Calculated properties

Crystal, Symmetry, Functional, Result, measured
Tl3AsS4 fangite, -, PBE0, a-axis length 9.204 angstrom; cell parameter along the b axis 11.120 angstrom; lattice parameter c 9.299 angstrom, "a = 8.894, b = 10.855, c = 9.079 Å (diffraction, on the paper's own axes)"
bertrandite (Be4Si2O7(OH)2), -, vdW-DF2, C33 235 GPa; C44 90.9 GPa; C66 61.1 GPa, -
D022 VPt3, -, BLYP, a-axis length 3.957 angstrom; lattice parameter c 8.083 angstrom, "a = 3.861, c = 7.824 Å (diffraction)"
Cs2W3O9(TeO3), No. 173, PBE+D3, high-frequency dielectric constant 4.42, -
KY(TeO3)2, No. 62, rVV10, ΔEf -2.04 eV/atom, -
X2-Y2SiO5, -, HSE, calculated smallest direct gap 6.48 eV, optical gap = 6.69 eV (8 K)
Tl2Hg3Se4, No. 15, vdW-DF2, "a-axis length 13.000 angstrom; cell parameter along the b axis 7.222 angstrom; lattice parameter c 14.634 angstrom; ∠(a, c) 115.48 degrees", -
cubic TiBr4, -, rVV10, a-axis length 11.053 angstrom, "a = 11.25 Å (cubic, SnI4 type)"
hambergite (Be2(BO3)(OH)), -, BLYP, atomic volume 8.7 Å^3/atom, volume = 8.25 Å³/atom (diffraction)
tetragonal BaMoO4, -, B3LYP, a-axis length 5.682 angstrom; lattice parameter c 12.956 angstrom, "a = 5.581, c = 12.819 Å (tetragonal, ball-milled 30 min at 850 rpm, 27 nm crystallites, powder XRD)"
YB6, No. 221, PBE+D3, isotropic shear modulus 81.1 GPa; isotropic modulus of elasticity E 211 GPa; Poisson coefficient ν in the isotropic approximation 0.303; C11 478 GPa; C12 30.1 GPa; C13 30.1 GPa, Young's modulus = 383 GPa
zinc-blende InSb, F-43m, optB88-vdW, incompressibility 38 GPa, bulk modulus = 47.4 GPa (zincblende)
LiNb3O8, No. 14, revPBE, atomic volume 12.2 Å^3/atom, volume = 11.39 Å³/atom (diffraction)
HoAu3, No. 59, OFR2, a-axis length 4.971 angstrom; cell parameter along the b axis 6.053 angstrom; lattice parameter c 5.065 angstrom, "a = 4.966, b = 6.06, c = 5.086 Å (diffraction, on the paper's own axes)"
K2O2, No. 64, HSE, atomic volume 19.1 Å^3/atom, volume = 19.10 Å³/atom (diffraction)
monoclinic ZnAs2, -, r2SCAN+rVV10, atomic volume 22.9 Å^3/atom, volume = 23.29 Å³/atom (diffraction)